Calculations on a free-standing 2D crystal of GeAs2-type silicon diphosphide (N = 2 layers) with r²SCAN+D3(BJ) yield a calculated smallest valence-to-conduction band gap at the same k-point of 1.550 eV. Experimentally, bulk SiP2 (Pbam) has an optical gap of 1.89 eV (300 K, optical absorption).
With DFT-PBE, we obtain for a neutral Hf monovacancy (next to 3 C and 3 N) in Hf3CN2 (P-3m1) (biaxial ε∥ = +0.8% in (0001) ({111} in cubic indices), 24 atoms/cell, μi from the pure elements) a formation energy of 4.31 eV.
Calculations on K3AgCrSeO8 (P3m1) with HSEsol yield a calculated band-gap energy of 3.78 eV.
Calculations on face-centered cubic cobalt metal(111) surface (6.1 Å thin film) with revPBE yield a work function of 4.88 eV. Experiment gives Co (fcc, Fm-3m) a work function of 5 eV.
With DFT-PBE, we obtain for the (100) surface of Re2SiGe (P21) (4.9 Å film) a surface formation energy of 1.55 J/m^2.
Calculations on a free-standing 2D crystal of yttrium trichloride (YCl3) (C2/m) (N = 2 layers) with rVV10 (remark: doubtful) yield a hole eff. mass (directional harmonic avg.) of 4.486 m₀.
With HSE06@PBE, we obtain for bismuth selenide chloride (BiSeCl) (Pnma) a calculated band-gap energy of 2.21 eV.
Calculations on a sheet of InGaSSe (R3m) (1 layer) with DFT-PBE (remark: doubtful) yield an EA of 4.51 eV.
Calculations on scandium orthoaluminate (ScAlO3) (R3c) with DFT-r2SCAN (remark: doubtful) yield an average electron effective mass of 2.63 m₀.
With PET-OMat-S (machine-learned potential), we obtain for NbMoN2 (P3m1) a formation energy of -0.76 eV atom⁻¹.
With DFT-PBEsol, we obtain for the (11-20) surface of SnSi3C4 (P3m1) (8.0 Å film) an EA of 4.74 eV.
With DFT-PBEsol, we obtain for a neutral H interstitial in HfZr3N4 (Pm-3m) (32-atom cell) a largest displacement of a host atom of 0.132 Å.
With BLYP, we obtain for MnZn (Pm-3m) a density of states within about 0.2 eV of the Fermi energy of 0.559 states/eV per atom, an average Fermi velocity of 2.954 10⁵ m/s, a spin polarization around the Fermi energy of -63.63 % and a highest spin moment of any atom of 2.745 μB. Experiment gives Mn0.50Zn0.50 (alloy, β1, CsCl type, Pm-3m) an ordered moment of 3.4 μB (for Mn, canted, total Mn moment, neutron diffraction).
With Stillinger-Weber (force field), we obtain for Zn6SeTe5 (C2) (remark: without LO-TO splitting) a top zone-centre optical mode of 303 cm^-1.
Calculations on a neutral As vacancy in Nb2CAs MAX phase (P63/mmc) (32-atom cell) with r²SCAN+rVV10 yield a density of states within about 0.4 eV of the Fermi energy of 0.376 states/eV per atom.
With PET-OMat-S (machine-learned potential), we obtain for a neutral Ga-on-As antisite in gallium monoarsenide (GaAs) (I-4m2) ((001) biaxial strain ε = -2%, 32-atom cell, As-rich limit) a formation energy of 2.52 eV.
With DFT (LDA), we obtain for a neutral Se monovacancy (site 5 of 6) in InSb3Se6 (Cm) (30-atom simulation cell, with respect to the elemental phases) (remark: doubtful: it includes the strain energy of another functional's geometry) a formation energy of 1.56 eV.
Calculations on a free-standing 2D crystal of HfSSe (P3m1) (N = 3 layers) with r²SCAN+rVV10 yield a calculated smallest valence-to-conduction band gap at the same k-point of 1.823 eV.
Calculations on the (111) surface of diamond-cubic Ge (Fd-3m) (13.1 Å film, hydrogen-capped) with DFT-PBE yield a surface energy referenced to the bulk and molecular H2 of 0.310 J/m^2.
Calculations on MgZn5S3Te3 (P31m) with PET-OMAD-S (machine-learned potential) yield a bulk modulus K of 54 GPa.
With DFT-PBE, we obtain for the (311) surface of Cu (Fm-3m) (4.3 Å film) (remark: doubtful: it includes the strain energy of another functional's geometry) a surface formation energy of 1.80 J/m^2. In the lab, Cu (Fm-3m) shows a mean surface energy of 1.7 J/m² (approximate, solid-vapour).
With PBEsol+U, we obtain for the (0001) surface of ilmenite NiTiO3 (R-3) (18.4 Å film) a net magnetization of 0.40 μB/atom.
With non-SCC DFTB (tight binding), we obtain for β-trisilicon tetranitride(0001) surface (P63/m) (7.3 Å thin film) a surface formation energy of 1.63 J/m^2. When Si3N4 (phase not stated) is measured, the mean surface energy is 1.8 J/m² (clean powder surface).
With DFT-PBEsol, we obtain for LaIn2ScO6 (R3) a V/N of 13.3 Å³ per atom.